DFT results

1. PbMo6O12 (R-3, rhombohedral): HSE06 calculated electronic band gap 1.8 eV
2. TaMnCo2 (Fm-3m): r2SCAN calculated electronic band gap 0.0 eV
3. NaSbTe2 (Fd-3m, cubic): HSE06 calculated electronic band gap 1.4 eV; vs experiment: NaSbTe2 (alloy, Fm-3m): band gap = 0.47 eV
4. Mg2InSbN4 (I-42m): r2SCAN calculated electronic band gap 1.4 eV
5. Ba2LaAgTi4O12 (Amm2, orthorhombic): r2SCANh calculated electronic band gap 3.0 eV
6. (NH4)2BiTeF3 (P3m1, trigonal): HSE06 calculated electronic band gap 2.2 eV
7. cristobalite-type BPO4: HSE06 calculated electronic band gap 9.5 eV
8. AlN: HSE06 calculated electronic band gap 5.6 eV; vs experiment: band gap = 6.2 eV (wurtzite, 298 K)
9. Ag2ZnSiTe4 (I-4): HSE06 calculated electronic band gap 1.5 eV
10. Sc4Ga4Ti7GeNb4Sb4O48 (Cm, monoclinic): HSE06 calculated electronic band gap 4.0 eV
11. K4Hf2(O2)F10 (Pnnm, orthorhombic): HSE06 calculated electronic band gap 6.2 eV
12. ZrTa4N6 (P6_322, hexagonal): r2SCAN calculated electronic band gap 0.0 eV